First-principles data

Measurements on Ni (Fm-3m) find a Debye temperature of 456 K (calorimetric, low-temperature limit). We ran r2SCAN on Ni (Fm-3m) and found that its elastic Debye temperature is 516.5 K.
We ran PBE on HfTeO₄ (Cmmm) and found that its lattice constant a is 7.031 Å, its lattice constant b is 7.064 Å, its lattice constant c is 3.307 Å, its density is 7.483 g/cm³ and its mean distance to the nearest neighbour is 2.116 Å.
When ordered AlSb₀.₇₅P₀.₂₅ (P4̄3m) (ε_[111] = +3%, uniaxial) is calculated with GLLB-SC (remark: doubtful), the mean electron mass is 0.23 electron masses.
We ran LDA on Mg2ZnCu3 (R-3m) and found that its density is 6.145 g/cm³, its mean distance to the nearest neighbour is 2.565 Å, its lattice constant a is 4.919 Å, its lattice constant c is 11.79 Å and its mean distance from the Zn site to its 6 nearest neighbours is 2.424 Å.
Experiment gives BiFeO3 (R3c) a volume of 12.48 Å³/atom (diffraction). When BiFeO3 (R3c) is calculated with SevenNet-0 (machine-learned potential) (remark: not the ground state), the volume is 12.9 Å³ per atom.
When Sr3ZrSn2O9 (Cmmm) (-2% biaxial strain in the (010) plane) is calculated with PET-OMAD-S (machine-learned potential), the energy relative to the unstrained cell is 10.59 meV/atom and the mean in-plane stress, positive in tension is -6.447 GPa.
We ran PBEsol on ordered Hf₀.₅Zr₀.₅N (C2/m) ((010) biaxial strain, ε = +0.8%) and found that its volume is 11.7 Å³ per atom.
We ran PBEsol on SrCaRu₂O₆ (P4/mmm) and found that its energy of formation is -1.80 eV per atom.
We ran PBEsol on β-silver aluminate ((010) biaxial strain, ε = -2.4%) (remark: doubtful) and found that its mean electronic relative permittivity is 4.482 and its long-wavelength refractive index (mean over directions) is 2.117.
When Cd5S4Se (R3m) (+0.8% biaxial strain in the (10-10) plane) is calculated with PBEsol, the computed band gap is 0.58 eV.
We ran PBE on ordered PdSi₀.₂₅Ge₀.₇₅ (I4mm) and found that its energy of formation is -0.41 eV per atom.
We ran PBE+D3(BJ) on TiSn₃S₅Se₃ (P3m1) (ε_[11̄00] = -2.4%, uniaxial) (remark: doubtful: the cells may differ in a second way, such as a distortion that only some of them made, so their differences needn't come from the stated change) and found that its energy relative to the unstrained cell is 4.781 meV/atom.
When WC-type molybdenum mononitride is calculated with PBEsol (remark: without LO-TO splitting), the top optical phonon is 508 cm⁻¹.
When HfTiN2 (C2/m) is calculated with PBEsol, the volume is 10.4 Å³ per atom.
When ordered FeS₀.₅Se₀.₅ (P2₁/m) (ε_[100] = -3%, uniaxial) is calculated with PBEsol, the net moment is 0.01 μB per atom.
We ran PBE+D3(BJ) on ZrTiS2Se2 (P3m1) (remark: doubtful) and found that its shear modulus (Hill average) is 29.44 GPa, its Young's modulus (Hill average) is 71.46 GPa, its elastic constant C11 is 127.3 GPa, its elastic constant C12 is 27.46 GPa, its elastic constant C13 is 14.46 GPa and its elastic constant C33 is 49.19 GPa.
Experiment gives unstrained Pt3Sn (Pm-3m) a volume of 16.00 Å³/atom (diffraction). We ran PET-OMAD-S (machine-learned potential) on L12 Pt₃Sn (Pm3̄m) ((110) biaxial strain, ε = -0.75%) and found that its volume is 15.9 Å³ per atom.
When LaTaO₄ (lanthanum tantalate) (P4̄m2) is calculated with PBE (remark: doubtful: it includes the strain energy of another functional's geometry), the energy of formation is -2.87 eV per atom.
When ZrWS₄ (P6̄m2) (biaxially strained by +2% in the (0001) plane, cell otherwise fixed) is calculated with PBE+D3(BJ), the mean distance to the nearest neighbour is 2.501 Å, the shortest distance from S to its first shell of neighbours is 2.466 Å and the longest distance from S to its first shell of neighbours is 2.537 Å.
When MnNi₂SnS₆ (Cm) is calculated with rev-vdW-DF2, the shortest distance from S to its first shell of neighbours is 2.073 Å and the longest distance from S to its first shell of neighbours is 2.566 Å.
We ran PBEsol on CoCu (Pmmn) (using the PtCu cell parameters) and found that its net moment is 0.85 μB per atom.
We ran HSE06 on an isolated sheet of HfSeTe and found that its electron affinity is 4.82 eV.
We ran PET-OMat-S (machine-learned potential) on HfCu2Al (P4mm) (on the lattice of TiCu2Al) (remark: without LO-TO splitting) and found that its top optical phonon is 316 cm⁻¹.
We ran PET-MAD-S 1.6 (machine-learned potential) on Ti3NiSi4 (Pmc21) (-0.5% biaxial strain in the (001) plane) and found that its volume is 14.1 Å³ per atom.